formula  symmetry  case  functional  mean atomic volume [Å3/atom]  lab value
Hf2ZrSnS8  P1  -  r2SCAN+D3(BJ)  22.6  -
CdTeMoO6  P-421m  ε_[110] = +2%, uniaxial  rVV10  14.6  unstrained CdTeMoO6 (P-421m): volume 14.05 Å³/atom (diffraction)
Ru6Cd5P  Immm  P = 20 GPa  PBEsol  14.1  -
FeMoO4  Cmcm  -  r²SCAN  13.3  -
GdCdGa  P63/mmc  -  PBEsol  22.0  -
Ba2PtCu  P21/m  -  LDA  27.9  -
SnPt2SSe5  P3m1  (0001) plane strained biaxially by -2.4%  r2SCAN+D3(BJ)  22.1  -
fluorite-type GeO2  -  -  rev-vdW-DF2  9.2  GeO2 (P42/mnm): volume 9.21 Å³/atom (diffraction)